As measured, unstrained HfO2 (monoclinic, P21/c) has a thermal conductivity of 1.67 W/(m K) (311 K). With PET-MAD-S 1.6 (machine-learned potential), we obtain for ferroelectric orthorhombic HfO<sub>2</sub> (-2% uniaxial deformation along [010]) an average lattice thermal conductivity at 300 K of 11.81 W/mK and an isotropic average of the lattice thermal conductivity tensor at 300 K in the absence of isotopic disorder of 11.85 W/mK.
Experiment gives Cd0.5Zn0.5Te (alloy, F-43m) a thermal conductivity of 2.473 W/(m K) (295 K, photopyroelectric diffusivity and effusivity). Calculations on ZnCdTe2 [P-4m2] (2 + 2 superlattice) with GGA-PBEsol yield an average lattice thermal conductivity at 300 K of 4.858 W/mK, a κ<sub>L</sub> (⊥ c, 300 K) of 5.305 W/mK, a lattice thermal conductivity in the c direction at 300 K of 3.965 W/mK and an isotropic average of the lattice thermal conductivity tensor at 300 K in the absence of isotopic disorder of 4.955 W/mK.